- Hf5TaN6 (#38): DFT-PBE theoretical electronic band gap 0.00 eV
- TiSi2O6 (C2), on the lattice of Si2GeO6: hybrid DFT (HSE06) theoretical electronic band gap 6.27 eV
- InGa4P4Sb (R3m), +1% uniaxial strain along [0001]: DFT (LDA) theoretical electronic band gap 0.00 eV
- CdZnSSe (P3m1): optB88-vdW theoretical electronic band gap 0.51 eV [measured: Cd0.5Zn0.5S0.5Se0.5 (wurtzite, P63mc): band gap 2.43 eV (film, 300 K, optical transmission)]
- Fe3Co (#65), +0.8% uniaxial strain along [100]: WC theoretical electronic band gap 0.00 eV
- ordered Hf0.5Ti0.5Se5, 2D form: hybrid DFT (HSE06) (remark: doubtful: the step to a band edge, which was taken from another method's bands, may not hold here) theoretical electronic band gap 0.00 eV
- GeBiSb3S7 (P3m1): DFT (LDA) (remark: doubtful: the gap is so narrow that the bands may be crossed or inverted) theoretical electronic band gap 0.06 eV
- Sn4S3Se5 (Cm), -4.5% biaxial strain in the (010) plane: GW (G0W0 from PBE) (remark: doubtful) theoretical electronic band gap 0.49 eV